First-principles data

## Al3GaN4 in Cm, #8, (001)-plane biaxial strain: -1.5%, cell clamped out of plane
HSE06@PBE results
computed E_g (direct): 5.122 eV
measured: Al0.75Ga0.25N (alloy, wurtzite, P63mc): band gap 5.25 eV (film, 300 K, deep-UV photoluminescence)

## TeMoO6 in P4/mbm, #127
LDA results
computed E_g (direct): 0.403 eV

## Al3Ga3In2N8 in Pm, #6, -1% (001) biaxial strain
HSE06@PBE results
computed E_g (direct): 2.186 eV

## GaIn2P3 in Imm2, #44, in the unit cell of In2GaAs3
LDA results
computed E_g (direct): 0.208 eV

## Al5Ga3As8 in P3m1, #156
PBE results
computed E_g (direct): 0.799 eV

## AgO4I in I-42m, #121, +1.6% (001) biaxial strain
r2SCAN results
computed E_g (direct): 0.860 eV

## AlGaAs2 in Pmn21, #31
HSE06@PBE results
computed E_g (direct): 1.746 eV

## Sn3GeS4Se4 in P-3m1, #164
r2SCAN+D3(BJ) results
computed E_g (direct): 0.797 eV

## Ga2AlInSe6 in Cm, #8
HSE06@PBE results
computed E_g (direct): 1.680 eV

## PdRb2F6 in Fm-3m, #225, -3% (001) biaxial strain
GLLB-SC results
computed E_g (direct): 3.964 eV

## 1T-hafnium diselenide in P-3m1, #164
HSE06 results
computed E_g (direct): 2.153 eV
measured: smallest direct gap 2.02 eV (1T, reflectivity)

## chalcopyrite silver gallium diselenide
PBE0 results
computed E_g (direct): 1.706 eV
measured: band gap 1.83 eV